Cs2WS4 (cesium tetrathiotungstate) (Pnma); HSE06; calculated smallest valence-to-conduction band separation at the same k-point: 3.00 eV
CsCoF6 (R-3m); HSE06; calculated smallest valence-to-conduction band separation at the same k-point: 3.15 eV; volumetric mass density: 3.39 g cm⁻³; energy relative to competing phases: 54 meV atom⁻¹
DyWB4 (Pbam); HSE06 (remark: 4f levels left out); calculated smallest valence-to-conduction band separation at the same k-point: 0.53 eV; calculated band gap including spin-orbit coupling: 0.40 eV
Na2Se2 (sodium diselenide) (P63/mmc); HSE06; calculated smallest valence-to-conduction band separation at the same k-point: 1.47 eV; volumetric mass density: 3.30 g cm⁻³; energy relative to competing phases: -16 meV atom⁻¹ [experimental value: density = 3.35 g/cm³ (Li2O2 type)]
anti-Ruddlesden-Popper Sr4Sb2O (I4/mmm); HSE06; calculated smallest valence-to-conduction band separation at the same k-point: 1.69 eV; calculated band gap including spin-orbit coupling: 1.35 eV
zinc-blende GaAs (F-43m); HSE06; calculated smallest valence-to-conduction band separation at the same k-point: 1.45 eV [experimental value: band gap = 1.42 eV (zincblende, 297 K, earlier measurement quoted from literature)]
PbTi3O7 (P21/m); HSE06; calculated smallest valence-to-conduction band separation at the same k-point: 3.79 eV; volumetric mass density: 5.77 g cm⁻³; energy relative to competing phases: -3 meV atom⁻¹ [experimental value: density = 5790 kg/m³ (monoclinic)]
Ag2CdSiS4 (Pmn21); HSE06; calculated smallest valence-to-conduction band separation at the same k-point: 2.24 eV [experimental value: band gap = 2.56 eV (powder, diffuse reflectance)]
vanadium dioxide(B) (C2/m); HSE06; calculated smallest valence-to-conduction band separation at the same k-point: 1.76 eV; volumetric mass density: 4.07 g cm⁻³; energy relative to competing phases: -28 meV atom⁻¹ [experimental value: density = 4.05 g/cm³ (VO2(B))]
Ba2O(SO4) (C2/m); HSE06; calculated smallest valence-to-conduction band separation at the same k-point: 4.98 eV
In3CrO6 (Ia-3); HSE06; calculated smallest valence-to-conduction band separation at the same k-point: 3.25 eV
ScHBr2 (Immm); HSE06; calculated smallest valence-to-conduction band separation at the same k-point: 3.61 eV
perovskite cadmium hafnate; HSE06; calculated smallest valence-to-conduction band separation at the same k-point: 4.06 eV
MgCdTi2O6 (R3); HSE06; calculated smallest valence-to-conduction band separation at the same k-point: 5.00 eV
MgMn8Si10O30 (P1); HSE06; calculated smallest valence-to-conduction band separation at the same k-point: 2.03 eV; volumetric mass density: 3.58 g cm⁻³; energy relative to competing phases: 49 meV atom⁻¹
Y2V3O9 (P21); r²SCAN+U; calculated smallest valence-to-conduction band separation at the same k-point: 0.66 eV